[LDA] MgO (space group Fm-3m), -3% uniaxial strain along [111]: theoretical lowest direct bandgap = 5.035 eV; vs measured: unstrained MgO (Fm-3m): band gap = 7.7 eV (direct, optical)
[PET-OMat-S (machine-learned potential)] NaAg4Sb2 (space group R-3m), +3% uniaxial strain along [1-100], other dimensions held: energy difference ΔE with respect to the unstrained lattice = 5.334 meV per atom, uniaxial stress σ (positive in tension) = 2.347 GPa
[HSE06@PBE] ordered In0.5Ga0.5N (space group Pmc2_1), -1% uniaxial strain along [001]: theoretical lowest direct bandgap = 1.458 eV; vs measured: In0.5Ga0.5N (alloy, wurtzite, P63mc): band gap = 1.75 eV (film, 295 K, optical absorption)
[PBE+D3(BJ)] GeSiC2 (space group P-6m2), -1% uniaxial strain along [0001]: lowest zone-center optical phonon frequency (negative if imaginary) = 48.28 cm⁻¹, direction-averaged optical dielectric constant = 9.357, polarization-averaged long-wavelength refractive index = 3.059